| formula | space group | functional | average volume per atom [Å3/atom] | expt. |
|---|---|---|---|---|
| VFeCo4B8 | C2/m | r2SCAN meta-GGA | 8 | - |
| KCaClBr2 | Cmcm | SevenNet-0 (machine-learned potential) | 32 | - |
| BaTb2PdO5 | P4/mbm | SevenNet-l3i5 (machine-learned potential) | 14 | volume 14.06 Å³/atom (diffraction) |
| TaMo2B2 | P4/mbm | r2SCAN meta-GGA | 12 | - |
| Sc4Pd4SnPb | P4/m | PET-OMat-S (machine-learned potential) | 20 | - |
| Cd3Hg2Se5 | R3m | PET-OMat-S (machine-learned potential) | 30 | - |
| SrAs2Se4 | P1 | MACE-MPA-0 (machine-learned potential) | 30 | - |
| Ta4GaTe2Se2S4 | Imm2 | r2SCAN meta-GGA | 23 | - |
| Mg4Ga2N | I41/amd | r2SCAN meta-GGA | 16 | - |
| Hf2AlSi2 | Immm | PET-OMat-S (machine-learned potential) | 17 | - |
| TiSe | Pnma | PET-OMat-S (machine-learned potential) | 18 | volume 17.56 Å³/atom (diffraction) |
| Mg3Zn3Se4O2 | R32 | SCAN | 19 | - |
| CdI2-type SiS2 | P-3m1 | DFT-LDA | 17 | SiS2 (I-42d): volume 21.34 Å³/atom (diffraction) |
| Cd4SeTe3 | Amm2 | PET-OMAD-S+D3(BJ) (machine-learned potential) | 31 | - |
| K2CdCl4 | C2/m | DFT (PBEsol) | 27 | - |
| K2TeI2Br2 | Fmmm | PET-MAD-S 1.6 (machine-learned potential) | 39 | - |
| HfO | P-62m | r2SCAN meta-GGA | 12 | - |
| La2CoIn | Cmcm | PET-OMat-S (machine-learned potential) | 28 | - |
| CaNbBi2O8 | Cmmm | r2SCAN+D3(BJ) | 14 | - |
| Cs2SCl4Br2 | I4/mmm | r2SCAN meta-GGA | 32 | - |
| HfNb5C4 | C2/m | r2SCAN meta-GGA | 13 | - |
| Zr5Mo | P4/mmm | r2SCAN meta-GGA | 22 | - |
| AgMnO4 | P21/c | DFT (PBEsol) | 13 | volume 13.95 Å³/atom (diffraction) |
| SrMg3Cu | P21/m | r2SCAN meta-GGA | 25 | - |